Computed values

## Cu₂Ge₂MoTe₅ (space group No. 149)
r2SCAN+rVV10 results
V/N: 26.6 Å³/atom

## Ti3NbP5 (space group C2/c)
r2SCAN+rVV10 results
V/N: 16.9 Å³/atom

## La₂VCo₁₆ (space group No. 160)
DFT-r2SCAN results
V/N: 13.2 Å³/atom

## AgAlSiS₄ (space group No. 82)
DFT-r2SCAN results
V/N: 22.1 Å³/atom

## KLa₄AlTi₂O₁₂ (space group No. 123)
B3LYP results
V/N: 14.7 Å³/atom

## ScTi₃Sb₄ (space group No. 146)
r2SCAN+rVV10 results
V/N: 20.3 Å³/atom

## YNi₂C₂ (space group No. 6)
DFT-r2SCAN results
V/N: 11.8 Å³/atom

## AlBO₃ (space group No. 12)
DFT-r2SCAN results
V/N: 7.7 Å³/atom
expt.: AlBO3 (R-3c): volume 7.91 Å³/atom (diffraction)

## Nb₂Mn₃Ge (space group No. 194)
DFT-r2SCAN results
V/N: 14.7 Å³/atom

## Sr₄CoN₃ (space group No. 47)
DFT-r2SCAN results
V/N: 22.3 Å³/atom

## Ca₂MoCu (space group No. 63)
DFT-r2SCAN results
V/N: 27.3 Å³/atom

## ZnScO (space group No. 14)
DFT-r2SCAN results
V/N: 14.0 Å³/atom

## CoMnFeCrN4 (space group I-4)
DFT-r2SCAN results
V/N: 10.7 Å³/atom

## Ni₃AgAs₃ (space group No. 10)
r2SCAN+rVV10 results
V/N: 14.6 Å³/atom

## Cs₂MgV₈Si₁₆O₄₆ (space group No. 1)
r2SCAN+U+rVV10 results
V/N: 16.7 Å³/atom

## Nd₅Co₇BH₉ (space group No. 129)
DFT-r2SCAN results
V/N: 12.9 Å³/atom

## dhcp FeH (space group No. 194)
DFT-r2SCAN results
V/N: 6.8 Å³/atom

## TaRh₃Ge₃ (space group No. 63)
DFT-r2SCAN results
V/N: 15.0 Å³/atom

## TiFeAl (space group No. 62)
DFT-r2SCAN results
V/N: 14.6 Å³/atom

## CuBe₂O₃ (space group No. 131)
r2SCAN+U results
V/N: 8.1 Å³/atom

## In2IrO5 (space group R-3m)
DFT-r2SCAN results
V/N: 13.1 Å³/atom

## SiS₃ (space group No. 2)
r2SCAN+rVV10 results
V/N: 25.3 Å³/atom

## MgSc₂S₄ (space group No. 12)
DFT-r2SCAN results
V/N: 20.6 Å³/atom
expt.: MgSc2S4 (Fd-3m): volume 21.43 Å³/atom (diffraction)

## SrInO2(NO2) (space group P1)
DFT-r2SCAN results
V/N: 13.9 Å³/atom

## ZnHfF6 (space group I4/m), no spin
DFT-r2SCAN results
V/N: 15.7 Å³/atom

## ZrNH (space group Pnma)
DFT-r2SCAN results
V/N: 9.2 Å³/atom

## GeW₂O₇ (space group No. 5)
r2SCAN+U+rVV10 results
V/N: 12.5 Å³/atom

## Tl2Ca2O5 (space group Cmcm)
DFT-r2SCAN results
V/N: 14.0 Å³/atom

## CaCrSi (space group No. 129)
DFT-r2SCAN results
V/N: 20.7 Å³/atom

## ZnCN₂ (space group No. 36)
r2SCAN+rVV10 results
V/N: 12.8 Å³/atom
expt.: ZnCN2 (I-42d): volume 13.16 Å³/atom (293 K, diffraction)

## AuGaTiS₄ (space group No. 14)
r2SCAN+rVV10 results
V/N: 22.0 Å³/atom

## YCF₇ (space group No. 4)
r2SCAN+rVV10 results
V/N: 13.1 Å³/atom